DFT results

Zr2SSe2Te [Pm], sheet, 2 layers / DFT (LDA) (remark: doubtful) / electron work function: 5.5 eV
(001) orthorhombic platinum silicide surface, 11.8-Å-thick slab / DFT-PBE / electron work function: 4.7 eV [experimental value: PtSi (Pnma): work function 4.97 eV]
tin antimonide (SnSb), (100) slab, ~15 Å thick, outermost Sn replaced by Ge / WC / electron work function: 4.4 eV
O'3-NaNiO2 [C2/m], (100) surface, 7.5 Å film / DFT-r2SCAN (remark: doubtful: the cells may differ in a second way, such as a distortion that only some of them made, so their differences needn't come from the stated change) / electron work function: 5.8 eV
rutile WO2 [P42/mnm], (100) surface, 10.0 Å film / DFT-PBEsol / electron work function: 5.8 eV [experimental value: WO2 (P21/c): work function 4.95 eV]
ReSTe [F-43m], (001) surface, 5.0 Å film / DFT (LDA) / electron work function: 5.0 eV
(110) fct CoPt surface, 9.5-Å-thick slab / DFT-PBE / electron work function: 5.0 eV
(001) orthorhombic PtCu4 surface [Immm], 13.2-Å-thick slab / DFT (LDA) / electron work function: 4.3 eV
Ag2Al3, (001) slab, ~10 Å thick, indexed on the ordered crystal's axes, outermost Al replaced by Sn / DFT-PBE / electron work function: 4.1 eV
monoclinic CuFeCl4 [C2/m], 2D form, 1 monolayer / DFT (LDA) / electron work function: 6.2 eV
(100) orthorhombic MoOS surface [Cmmm], 6.9-Å-thick slab / DFT-PBE / electron work function: 4.9 eV
rhombohedral aluminum antimonide (AlSb) [R-3m], 2D form, 2-layer slab / DFT (LDA) / electron work function: 4.4 eV [experimental value: AlSb (zincblende, F-43m): work function 4.86 eV]
(11-20) hexagonal AgAl3 surface [P-6m2], 7.2-Å-thick slab / DFT-r2SCAN / electron work function: 4.1 eV
RuIrNiSi6 [Imm2], (100) surface, 7.8 Å film / DFT-PBEsol / electron work function: 4.9 eV
(110) gamma''-iron mononitride surface, 7.5-Å-thick slab / WC / electron work function: 5.0 eV
cubic iridium monosilicide (IrSi) [P213], (001) slab, 9.5-Å-thick slab / DFT-PBEsol / electron work function: 4.8 eV [experimental value: IrSi (Pnma): work function 5.08 eV (photoemission in UHV)]
ZrTiSi2, (100) slab, ~10 Å thick, indexed on the ordered crystal's axes, outermost Zr replaced by Nb / DFT-PBE / electron work function: 4.0 eV
FeNiB2 [Pmn21], (010) surface, 5.1 Å film / DFT (LDA) / electron work function: 4.9 eV
NbWS2Se2, As substituting for Se (next to 2 Nb and 1 W) in a sheet, under +1.6% of biaxial strain in its plane, 8.33% As / DFT-PBE (remark: doubtful) / electron work function: 5.4 eV
(100) orthorhombic Hf4CN surface [Cmmm], 11.4-Å-thick slab / DFT-PBE / electron work function: 3.6 eV
(110) tetragonal HfTi2N3 surface [I4/mmm], 6.5-Å-thick slab / DFT-PBEsol / electron work function: 2.6 eV
(100) monoclinic cobalt monogermanide surface, 11.4-Å-thick slab / DFT-r2SCAN / electron work function: 4.5 eV
(001) orthorhombic CaBi2 surface [Cmcm], 6.8-Å-thick slab / revPBE+D3(BJ) / electron work function: 3.8 eV
(10-11) hexagonal Ta2VN3 surface [P-62m], 9.6-Å-thick slab / DFT-PBEsol / electron work function: 3.9 eV